Computed values

Within r2SCAN meta-GGA, CuMnZr2 (space group Immm) (-1.5% (001) biaxial strain) is found to have a volume of 16.4 A^3/atom.
Within SCAN+rVV10, SnGeSe2 (space group Pmmm) is found to have a volume of 24.5 A^3/atom.
Within r2SCAN meta-GGA, Ga2Y2Ge2N (space group I4/mmm) is found to have a volume of 18.8 A^3/atom.
Within r2SCAN meta-GGA, Sn4Zn2S3Se3 (space group C2/m) is found to have a volume of 23.5 A^3/atom.
Within PET-OMat-S (machine-learned potential), CoVGe (space group P4/nmm) is found to have a volume of 14.7 A^3/atom.
Within DFT (PBEsol), Al3Ga5As8 (space group Cm) (under 4 GPa) is found to have a volume of 21.9 A^3/atom.
Au3Hf5 (space group P4/mmm) was studied in PET-MAD-S 1.6 (machine-learned potential), where its volume equals 20.0 A^3/atom.
When SiC (R3m) is measured, the volume is 10.33 Å³/atom (diffraction). Within PET-OMat-S (machine-learned potential), SiC (space group Cm) is found to have a volume of 11.4 A^3/atom.
Within PET-OMat-S (machine-learned potential), DyCuPb (space group P42/mmc) is found to have a volume of 25.4 A^3/atom.
Ir2Ta (space group Cmmm) (-4.5% uniaxial strain parallel to [100]) was studied in PET-OMat-S (machine-learned potential), where its volume equals 15.3 A^3/atom.
In the lab, unstrained Ti2Cu3 (P4/nmm) shows a volume of 13.67 Å³/atom (diffraction). Within EAM (force field), Ti2Cu3 (space group P4/nmm) (+1.2% biaxial strain in the (001) plane) (remark: doubtful: it relaxed to a cell whose proportions differ from the given one's by over 8%) is found to have a volume of 14.3 A^3/atom.
Within DFT (PBEsol), Rb2CsI3Br6 (space group C2/m) is found to have a volume of 37.2 A^3/atom.
Mn2LaGe2N (space group Cmmm) was studied in DFT (PBEsol), where its volume equals 14.7 A^3/atom.
Within DFT (PBEsol), Al4Cu4NiCo (space group Cm) is found to have a volume of 12.9 A^3/atom.
HgMgLi2F6 (space group P4/mmm) was studied in r²SCAN+D3(BJ), where its volume equals 15.3 A^3/atom.
Experimentally, C26H10N4S4 (P-1) has a volume of 12.22 Å³/atom (298 K, diffraction). C26H10N4S4 (space group P-1) was studied in r²SCAN+D3(BJ), where its volume equals 11.6 A^3/atom.
Within DFT (PBEsol), VHf2B6 (space group P6/mmm) is found to have a volume of 9.2 A^3/atom.
Al5Ga3As8 (space group Pmm2) was studied in GFN1-xTB (tight binding), where its volume equals 22.5 A^3/atom.
ZnGeH6 (space group R-3) was studied in DFT-LDA, where its volume equals 10.0 A^3/atom.
Within AM05, Sr2Ba2NaB3N6 (space group Fmmm) is found to have a volume of 16.2 A^3/atom.
Within vdW-DF-C09, ZrSnSe2S2 (space group P-4) (+0.8% biaxial strain in the (110) plane) is found to have a volume of 27.7 A^3/atom.
Al3NiPt2 (space group P-4m2) was studied in EAM (force field), where its volume equals 16.2 A^3/atom.
SNF (space group P-421c) (at 2 GPa) was studied in rev-vdW-DF2, where its volume equals 13.2 A^3/atom.
Within rev-vdW-DF2, Ge3S2Te4 (space group P3m1) (+0.5% (0001) biaxial strain) is found to have a volume of 25.1 A^3/atom.
Within OFR2, BiAlS2 (space group P2/c) is found to have a volume of 21.6 A^3/atom.
Within HSE06 hybrid DFT, Al5Cu6Ta (space group Cmmm) is found to have a volume of 13.7 A^3/atom.
Within r2SCAN meta-GGA, Pb2V3HfC2 (space group P3m1) is found to have a volume of 15.2 A^3/atom.
Within r2SCAN meta-GGA, CdMg2S2Te (space group Cmc2_1) is found to have a volume of 26.5 A^3/atom.
Within DFT (PBEsol), cubic Al3Pu (+4.5% (001) biaxial strain) is found to have a volume of 19.7 A^3/atom.
NbZrRuN2 (space group R3m) (-2% uniaxial strain parallel to [0001]) was studied in DFT (PBEsol), where its volume equals 12.0 A^3/atom.
Within DFT (PBEsol), Hf2MnNi2 (space group Immm) is found to have a volume of 14.9 A^3/atom.
AuScSrSe3 (space group P2_1/m) was studied in r2SCAN meta-GGA, where its volume equals 24.3 A^3/atom.